Q: What does DFT (PBEsol) give for In2GeHfO7 [Cm, No. 8] (biaxially strained by +1.5% in the (001) plane)?
A: The lattice parameter along the a axis is 6.780 Å, the b-axis length is 9.043 Å, the c-axis length is 5.212 Å, the density is 6.292 g/cc, the nearest-neighbor distance averaged over all atoms is 1.892 Å and the minimum distance from Ge to its nearest neighbors is 1.737 Å.

Q: What does rev-vdW-DF2 give for PbReSe4 [P3m1, No. 156] (under an applied pressure of 0.5 GPa)?
A: The lattice parameter along the a axis is 3.706 Å, the c-axis length is 11.82 Å, the density is 8.375 g/cc, the nearest-neighbor distance averaged over all atoms is 2.690 Å and the average nearest-neighbor distance at the 6-coordinate Pb site is 2.816 Å.

Task: estimate the r2SCAN meta-GGA result for Ca2TaSnO6 [P4/mmm].
Answer: lattice parameter along the a axis 5.696 Å, c-axis length 4.015 Å, density 6.065 g/cc and nearest-neighbor distance averaged over all atoms 2.174 Å

Task: estimate the DFT (PBEsol) result for ordered GeZr0.5Ti0.5O3 [Pmm2, No. 25] (under an applied pressure of 3 GPa).
Answer: lattice parameter along the a axis 3.833 Å, b-axis length 7.610 Å, c-axis length 4.320 Å, density 5.012 g/cc, nearest-neighbor distance averaged over all atoms 1.940 Å and minimum distance from Ti to its nearest neighbors 1.714 Å

Q: What does PBE+U give for CrMnFe2O6 [P21/m, No. 11]?
A: The lattice parameter along the a axis is 4.955 Å, the b-axis length is 7.855 Å, the c-axis length is 5.253 Å and the β angle of the conventional unit cell is 90.50 °.

Q: What does r2SCAN meta-GGA give for NbSiC2 [Pm] (+2.4% biaxial strain in the (001) plane)?
A: The lattice parameter along the a axis is 6.074 Å, the b-axis length is 3.285 Å, the c-axis length is 12.37 Å, the density is 4.878 g/cc, the nearest-neighbor distance averaged over all atoms is 1.942 Å and the minimum distance from Nb to its nearest neighbors is 2.026 Å.

Task: estimate the DFT (PBEsol) result for CaZn2 [Imma, No. 74].
Answer: lattice parameter along the a axis 4.508 Å, b-axis length 7.237 Å, c-axis length 7.393 Å, density 4.704 g/cc, nearest-neighbor distance averaged over all atoms 2.751 Å and minimum distance from Ca to its nearest neighbors 3.075 Å
When CaZn2 (Imma) is measured, a = 4.591, b = 7.337, c = 7.667 Å (on the paper's own axes).

Q: What does DFT (PBE) give for W3Fe3C [Fd-3m, No. 227]?
A: The lattice parameter along the a axis is 11.05 Å.
In experiments on it, a = 11.06 Å (cubic).

Q: What does PBE+U give for BaFeV3O10 [P-1, No. 2]?
A: The lattice parameter along the a axis is 6.254 Å, the b-axis length is 7.427 Å and the c-axis length is 9.615 Å.

Q: What does DFT (PBEsol) give for InGaNAs [Pmm2, No. 25] (biaxially strained by -1% in the (100) plane)?
A: The lattice parameter along the a axis is 3.585 Å, the b-axis length is 3.815 Å, the c-axis length is 5.399 Å, the density is 6.150 g/cc, the nearest-neighbor distance averaged over all atoms is 2.174 Å and the minimum distance from N to its nearest neighbors is 2.046 Å.

Task: estimate the DFT-LDA result for Zn3CTe [Pmmm, No. 47].
Answer: lattice parameter along the a axis 3.339 Å, b-axis length 3.815 Å, c-axis length 6.423 Å, density 6.815 g/cc, nearest-neighbor distance averaged over all atoms 2.150 Å and minimum distance from Te to its nearest neighbors 2.696 Å

Q: What does DFT (PBEsol) give for Fe3CoPd4Ni4 [Pmm2, No. 25] (biaxially strained by -0.8% in the (001) plane)?
A: The lattice parameter along the a axis is 3.594 Å, the b-axis length is 3.603 Å, the c-axis length is 11.19 Å, the density is 10.17 g/cc, the nearest-neighbor distance averaged over all atoms is 2.543 Å and the minimum distance from Co to its nearest neighbors is 2.544 Å.

Task: estimate the DFT (PBEsol) result for In3AsSb2 [P3m1, No. 156].
Answer: lattice parameter along the a axis 4.512 Å, c-axis length 11.06 Å, density 5.646 g/cc and nearest-neighbor distance averaged over all atoms 2.728 Å

Q: What does DFT (PBEsol) give for ordered Cd0.4Zn0.6S0.6Te0.4 [R3m, No. 160]?
A: The lattice parameter along the a axis is 4.098 Å, the c-axis length is 51.09 Å, the density is 5.179 g/cc, the nearest-neighbor distance averaged over all atoms is 2.436 Å, the minimum distance from Cd to its nearest neighbors is 2.495 Å and the first-shell Cd bond distance (max.) is 2.792 Å.

Q: What does DFT (PBE) give for a sheet of ordered W0.5Mo0.5Te2 (uniaxial ε = +3% along the shortest lattice translation)?
A: The lattice parameter along the a axis is 3.654 Å, the b-axis length is 6.105 Å, the nearest-neighbor distance averaged over all atoms is 2.725 Å, the vertical distance between the top and bottom atoms is 3.586 Å, the minimum distance from Te to its nearest neighbors is 2.725 Å and the first-shell Te bond distance (max.) is 2.750 Å.

Task: estimate the r2SCAN meta-GGA result for NbTa3Si4 [Pmmm] (at 10 GPa).
Answer: lattice parameter along the a axis 3.513 Å, b-axis length 3.687 Å, c-axis length 9.192 Å, density 10.43 g/cc, nearest-neighbor distance averaged over all atoms 2.552 Å and minimum distance from Ta to its nearest neighbors 2.546 Å